First-principles data

Task: estimate the GGA-PBEsol result for the (111) face of CaF2-type NiSi2 (15.6 Å thin film).
Answer: work function 4.61 eV
As measured, NiSi2 (Fm-3m) has a work function of 5.03 eV.

Q: What does GGA-PBEsol give for the (001) face of orthorhombic TiMo2 (space group Fmmm, orthorhombic) (19.7 Å thin film)?
A: The work function is 4.87 eV.

Q: What does PBE+D3(BJ) give for the point defect V_S^0 in 2H-WS2 (+2% biaxial strain in the (0001) plane, 24-atom supercell)?
A: The theoretical widest gap near the Fermi level is 0.234 eV and the theoretical gap between filled and empty levels is 0.234 eV.
When undoped WS2 (2H, P63/mmc) is measured, the band gap is 1.4 eV (bulk, indirect).

Task: estimate the GGA-PBEsol result for orthorhombic Sr3SnHfTiO9 (space group Amm2, orthorhombic).
Answer: volume 13.0 Å³/atom

Q: What does LDA give for orthorhombic Si2GeO6 (space group C222, orthorhombic)?
A: The density is 2.879 g/cm³, the mean distance to the nearest neighbour is 1.621 Å, the lattice constant a is 5.111 Å, the lattice constant b is 8.984 Å, the lattice constant c is 5.647 Å and the mean distance from Si to its 4 nearest neighbours is 1.609 Å.

Q: What does SCAN give for orthorhombic W2MoReS8 (space group Pmm2, orthorhombic)?
A: The density of states within about 0.4 eV of the Fermi level is 0.231 states/eV per atom.

Q: What does r²SCAN give for W substituting for Nb in TaNb2C3 (space group P-3m1) (1 in 8)?
A: The lattice constant a is 3.158 Å, the lattice constant c is 7.737 Å, the mean distance from the doped site to its 6 nearest neighbours is 2.217 Å and the change in volume per atom is -0.706 %.

Task: estimate the r2SCAN+rVV10 result for tetragonal MgPbO2 (space group P4mm, tetragonal).
Answer: theoretical smallest direct gap 2.092 eV

Task: estimate the GGA-PBE result for trigonal ScInGa2O6 (space group P-3m1, trigonal).
Answer: mean electron mass 0.30 m_e

Task: estimate the GGA-PBEsol result for tetragonal K2AgBiSb2 (space group P-4m2, tetragonal).
Answer: density of states within about 0.4 eV of the Fermi level 0.150 states/eV per atom

Q: What does GGA-PBEsol give for the point defect Ga_Ir in rutile IrO2 (1 out of 8)?
A: The lattice constant a is 4.486 Å, the lattice constant c is 3.145 Å, the mean distance from the doped site to its 6 nearest neighbours is 1.972 Å and the change in volume per atom is -0.584 %.

Task: estimate the GGA-PBEsol result for the (11-20) face of trigonal Ga2NP (space group P3m1, trigonal) (5.3 Å thin film).
Answer: ionization energy 5.42 eV

Q: What does GGA-PBEsol give for the (0001) surface of hexagonal Rb3Sb (space group P63/mmc) (5.6 Å film)?
A: The surface energy is 0.17 J/m2.

Q: What does GFN1-xTB (tight binding) give for As substituting for C in Ge5C (space group P-62m) (16.7% As)?
A: The density of states within about 0.4 eV of the Fermi level is 0.143 states/eV per atom.

Task: estimate the LDA result for the (11-20) face of rhombohedral GaAlNP (space group R3m, rhombohedral) (5.3 Å thin film).
Answer: surface energy 0.97 J/m2

Q: What does r²SCAN give for Pb2WO5 (space group C2/m)?
A: The energy of formation is -1.90 eV/atom.

Task: estimate the r²SCAN result for trigonal AuNiPdSn (space group P3m1, trigonal).
Answer: theoretical band gap 0.00 eV

Task: estimate the PBE+D3(BJ) result for a free-standing 2D crystal of orthorhombic PbO (2 monolayers).
Answer: ionization energy 4.70 eV

Q: What does GGA-PBEsol give for the (100) face of B27 TiSi (9.7 Å thin film)?
A: The density of states within about 0.2 eV of the Fermi level is 0.556 states/eV per atom.

Q: What does PET-MAD-S 1.6 (machine-learned potential) give for Zr2NbCN2 (space group Cm)?
A: The energy of formation is -1.17 eV/atom.

Q: What does optB86b-vdW give for the (001) face of pyrite-type SiP2 (8.5 Å thin film) (remark: doubtful)?
A: The work function is 5.14 eV.

Task: estimate the GGA-PBE result for tetragonal Mn2FeCo (space group P4mm, tetragonal).
Answer: energy of formation 0.04 eV/atom

Q: What does GGA-PBE give for the (11-20) face of ferroelectric LiNbO3 (space group R3c, rhombohedral) (7.7 Å thin film) (remark: doubtful: it includes the strain energy of another functional's geometry)?
A: The surface energy is 1.04 J/m2.

Task: estimate the GGA-PBE result for triclinic Al3InGa2N6 (space group P1, triclinic).
Answer: energy of formation -0.79 eV/atom

Q: What does LDA give for orthorhombic Si2CGe (space group Pmn21, orthorhombic) (remark: doubtful: it includes the strain energy of another functional's geometry)?
A: The energy of formation is 0.24 eV/atom.

Task: estimate the HSE06@PBE result for rhombohedral CdZnSe2 (space group R3m, rhombohedral).
Answer: theoretical band gap 1.52 eV
Experimentally, CdZnSe2 (alloy, F-43m) has a band gap of 2.1 eV (experimental value quoted from Adachi's 2009 compilation).

Task: estimate the GGA-PBEsol result for the point defect Ti_Nb^0 in cubic TiNbCo4 (space group F-43m, cubic) (24-atom cell, μ_i = μ_i(pure element)) (remark: doubtful: it includes the strain energy of another functional's geometry).
Answer: defect formation energy -0.53 eV

Q: What does PET-OMat-S (machine-learned potential) give for the (11-20) face of CuPt-ordered In2AsSb (space group R3m, rhombohedral) (6.7 Å thin film)?
A: The surface energy is 0.39 J/m2.

Task: estimate the PBE+D3 result for the (10-10) face of hexagonal Zn2SSe (space group P63mc, hexagonal) (3.4 Å thin film).
Answer: ionization energy 5.79 eV

Task: estimate the GGA-PBE result for the point defect Ga_In (site 1 of 2) in tetragonal MgIn3 (space group I4/mmm, tetragonal) (1 out of 27).
Answer: density of states within about 0.4 eV of the Fermi level 0.454 states/eV per atom

Q: What does MS2 give for a neutral C vacancy (next to 1 Si and 3 W) in WSiC2 (space group P3m1) (36-atom cell)?
A: The density of states within about 0.4 eV of the Fermi level is 0.281 states/eV per atom.

Q: What does GGA-PBEsol give for CdCrSe2 (space group R3m)?
A: The volume is 25.6 Å³/atom.